ordered NbSe0.5S0.5 (Pmm2) (2 + 2 superlattice) was studied in r2SCAN, where its density equals 7.371 g/cm^3, its average nearest-neighbor distance equals 2.563 Å, its cell length a equals 3.372 Å, its unit-cell parameter b equals 3.389 Å, its cell length c equals 11.71 Å and its average distance from S to its 6 nearest neighbors equals 2.544 Å.

Within PET-OMat-S (machine-learned potential), In4SbAs2P (Cm) (1 + 1 superlattice) is found to have a volume of 31 A^3/atom.

magnesium cadmium zinc selenide (MgCdZn2Se4) (Pmm2) was studied in GLLB-SC, where its electron effective mass m* equals 0.14 m_e.

As measured, ZnS (P63mc) has a bulk modulus of 76 GPa (single crystal). Within CHGNet 0.3.0 (machine-learned potential), wurtzite ZnS (P63mc) is found to have an incompressibility of 67 GPa.